Calculated properties

crystal & space group & case & theory & remark & result & experiment \\
\hline
GaAl₂SbAs₂ & No. 119 & under an applied pressure of 2 GPa & SevenNet-l3i5 (machine-learned potential) & - & cell volume per atom 25.2 Å³/atom & - \\
Nb₄VN₅ (niobium vanadium nitride) & No. 12 & - & GGA-PBEsol & not the ground state & net magnetic moment μ 0.00 μB per atom & - \\
Li3N & P6/mmm & +1% biaxial strain in the (0001) plane & GGA-PBE & doubtful & wavenumber of the lowest-lying optical phonon at the Brillouin zone centre (negative if imaginary) -38.24 cm^-1; mean clamped-ion dielectric constant 5.891; zero-frequency electronic refractive index (directional average) 2.427 & unstrained Li3N (P6/mmm): refractive index 2.12 (at 589 nm, only one index listed) \\
ZnMn2Te4 & Fd-3m & - & GGA-PBE & - & cell volume per atom 27.3 Å³/atom & - \\
InBSb₂ & No. 115 & +1.5% strain applied along the [001] axis & GGA-PBEsol & - & strain energy per atom 1.258 meV atom⁻¹; σ (uniaxial, tension positive) 1.067 GPa & - \\
Sc₂Mo₄Al₃C₃ (scandium molybdenum aluminum carbide) & No. 63 & -0.8% isotropic strain within the (001) plane & GGA-PBE & - & cell parameter a 9.318 Å; b 5.342 Å; length of lattice vector c 13.63 Å; mass density 5.784 g/cc; mean NN distance 2.261 Å; minimum first-shell distance around Al 2.675 Å & - \\
Mg3CdTe4 & P-43m & - & revPBE+D3(BJ) & - & cell volume per atom 32.9 Å³/atom & - \\
ordered Ti₀.₅Zr₀.₅O₂ & No. 65 & under an applied pressure of 5 GPa & MACE-MPA-0 (machine-learned potential) & - & Voigt–Reuss–Hill shear modulus 94.22 GPa; Young's modulus (Voigt–Reuss–Hill average) 248.2 GPa & Ti0.5Zr0.5O2 (alloy, Pbcn): Young's modulus 161 GPa (impulse excitation on ceramics of several porosities) \\
Na₃ScF₂Cl₄ & No. 139 & - & HSE03 & - & theoretical lowest direct band-gap energy E_dir 5.528 eV & - \\
E-phase TiNiSi & - & +2% (001) biaxial strain, out-of-plane dimension fixed & PET-OMAD-S (machine-learned potential) & - & strain energy per atom 12.06 meV atom⁻¹; average in-plane stress (tensile positive) 7.223 GPa & - \\
TaNbMo₂S₈ (tantalum niobium molybdenum sulfide) & No. 44 & +2% isotropic strain within the (010) plane & PBE+D3(BJ) & - & cell parameter a 3.288 Å; b 23.84 Å; length of lattice vector c 5.703 Å; mass density 5.364 g/cc; mean NN distance 2.444 Å; minimum first-shell distance around Ta 2.451 Å & - \\
BeTiCTe & No. 24 & - & PET-MAD-S 1.6 (machine-learned potential) & doubtful: it relaxed to a cell whose proportions differ from the given one's by over 8%; without LO-TO splitting & highest Γ-point phonon frequency 800 cm^-1 & - \\
PtZrTiS₆ (platinum zirconium titanium sulfide) & - & nanosheet, cell parameters taken from HfZrTiS₆ & r²SCAN & - & conduction-band effective mass 1.06 m_0 & - \\
matlockite-type BaFCl & - & - & GGA-PBE & - & cell volume per atom 23.9 Å³/atom & volume 23.25 Å³/atom (diffraction) \\
tin dioxide (SnO₂) & No. 227 & - & HSEsol & - & theoretical band-gap energy 3.40 eV & SnO2 (P42/mnm): band gap 3.47 eV (298 K) \\
HgMnSeTe & No. 166 & - & rSCAN & - & net magnetic moment μ 0.75 μB per atom & - \\